First-principles data

Boltzmann equation in r2SCAN run on Ruddlesden-Popper Sr2TiO4 finished: relative coherence contribution to the lattice thermal conductivity at room temperature (r2SCAN) = 8.27 %, κ_L,max/κ_L,min at room temperature (r2SCAN, BTE) = 1.31, smallest eigenvalue of the κ_L tensor at room temperature (r2SCAN-BTE) = 4.99 W/(m K), mean relative phonon linewidth at room temperature (r2SCAN) = 3.6 %, average lattice thermal conductivity at room temperature from the Boltzmann transport equation with r2SCAN = 6.03 W/(m K) [lab value: Sr2TiO4 (I4/mmm): thermal conductivity 2.9 W/(m K) (film, 200 nm, along c, 295 K, time-domain thermoreflectance)]
Boltzmann equation in r2SCAN run on SrCa3O4 (space group Pm-3m) finished: relative coherence contribution to the lattice thermal conductivity at room temperature (r2SCAN) = 3.28 %, κ_L,max/κ_L,min at room temperature (r2SCAN, BTE) = 1.00, smallest eigenvalue of the κ_L tensor at room temperature (r2SCAN-BTE) = 10.97 W/(m K), mean relative phonon linewidth at room temperature (r2SCAN) = 2.9 %, average lattice thermal conductivity at room temperature from the Boltzmann transport equation with r2SCAN = 10.97 W/(m K)